First-principles data

crystal  symmetry  case  theory  remark  result  experiment
hafnium zirconium vanadium nitride (Hf2ZrVN4)  P3m1  lattice fixed to that of Hf2ZrTaN4  r²SCAN  -  bulk resistivity at room temperature 114 micro-ohm cm  -
ordered AlP0.25As0.75  R3m  2 GPa  GGA-PBEsol  -  wavenumber of the lowest-lying optical phonon at the Brillouin zone centre (negative if imaginary) 57.40 cm^-1; average lattice thermal conductivity at 300 K 46.48 W/m-K; lattice thermal conductivity κ_⊥ (normal to c) at 300 K 50.73 W/m-K; κ_l,avg (300 K, no isotope scattering) 46.48 W/m-K  -
Hf2MoRu  P4/mmm  -  r²SCAN  -  second-order elastic constant C13 126.9 GPa; second-order elastic constant C33 324.5 GPa; second-order elastic constant C44 58.70 GPa; Hill-averaged Poisson ratio 0.341; longitudinal wave speed c_L in a polycrystal 4.579 km s⁻¹; speed of sound (shear waves, polycrystal) 2.250 km s⁻¹  -
hafnium gallium nitride (Hf2GaN)  R3m  5 GPa  OFR2  -  density of states within about 0.2 eV of the Fermi energy 0.327 states/eV per atom; average Fermi velocity 5.367 10⁵ m/s  -
Hf2CN  I4_1/amd  -  WC  -  density of states within about 0.2 eV of the Fermi energy 0.213 states/eV per atom  -
AlB2-type ScB2  P6/mmm  biaxial ε_∥ = -1.6%, (0001) plane  GGA-PBEsol  -  atomic volume 10 Å³ per atom  unstrained ScB2 (P6/mmm): volume = 10.08 Å³/atom (diffraction)
KNbO3  Amm2  -1.2% biaxial strain in the (001) plane  WC  -  theoretical bandgap energy 1.8 eV  -
Au-Al compound AuAl  P2_13  -  HSE  -  atomic volume 17 Å³ per atom  -
aluminum antimonide (AlSb)  F-43m  -  GGA-PBEsol  without LO-TO splitting  ω_max(Γ) 312 cm^-1  highest zone-centre phonon = 319 cm⁻¹ (infrared reststrahlen reflectivity)
In4AsPSb2  I-4  +1% [001] uniaxial strain  GGA-PBEsol  -  wavenumber of the lowest-lying optical phonon at the Brillouin zone centre (negative if imaginary) 43.63 cm^-1  -
lanthanum gold indium germanide (LaAuInGe2)  I-4m2  -  GGA-PBEsol  -  wavenumber of the lowest-lying optical phonon at the Brillouin zone centre (negative if imaginary) 55.33 cm^-1; ab-plane electron-phonon resistivity at 300 K 46.35 micro-ohm cm; phonon contribution to the c-axis resistivity at 300 K 24.61 micro-ohm cm; dimensionless electron–phonon coupling λ_el-ph 0.687; electronic mean free path ℓ at 300 K 5.369 nm  -
hafnium indium nitride (Hf3InN4)  Pm-3m  -  GGA-PBEsol  -  E_form -1.3 eV atom⁻¹  -
Hf-Au-In compound HfAuIn  F-43m  biaxial ε_∥ = +2%, (001) plane  PBE0  -  theoretical direct gap E_g,dir 1.649 eV  -
tin selenide (Sn2Se3)  R-3m  -  optB88-vdW  without LO-TO splitting  ω_max(Γ) 198 cm^-1  -
HgCdC4N4S4  I-4  -  r2SCAN+D4  -  theoretical bandgap energy 2.8 eV  band gap = 3.27 eV
Ba4Cd4SiGe3  I4mm  -  SevenNet-0 (machine-learned potential)  -  second-order elastic constant C44 11.71 GPa; Hill-averaged Poisson ratio 0.340; longitudinal wave speed c_L in a polycrystal 2.632 km s⁻¹; speed of sound (shear waves, polycrystal) 1.296 km s⁻¹; Debye temperature derived from elastic moduli 139.8 K  -
tantalum tungsten boride (Ta2WB6)  R-3m  -  rMS-RPBEl  -  atomic volume 9 Å³ per atom  -
Ti-Ag-Cu-Sn compound TiAgCuSn  F-43m  lattice fixed to that of TiRhCuSn  GGA-PBEsol  -  theoretical bandgap energy 0.0 eV  -
neodymium tungsten oxide (Nd2W2O9)  P-1  -  r²SCAN  doubtful: it includes the strain energy of another functional's geometry  E_form -3.0 eV atom⁻¹  -
Cu2C4N2H4IBr  P1  -  r2SCAN+D3(BJ)  doubtful: two programs disagree under rVV10  effective mass of electrons 2.25 m_0  -
HfTiMoPd  F-43m  -  GGA-PBEsol  -  Debye temperature derived from elastic moduli 348.2 K  -
Na-Ba-Bi compound Na4BaBi2  R-3m  -  vdW-DF-cx  without LO-TO splitting  ω_max(Γ) 186 cm^-1  -
Li2GeMoN4  I-4  -1% biaxial strain in the (001) plane  HSE  -  theoretical direct gap E_g,dir 2.924 eV; strain-induced change in total energy 0.824 meV per atom; ⟨σ_∥⟩ (tension positive) -1.127 GPa  -
MgZn3Zr4Rh4  I4mm  -0.8% uniaxial strain along [001]  PET-OMat-S (machine-learned potential)  -  atomic volume 17 Å³ per atom  -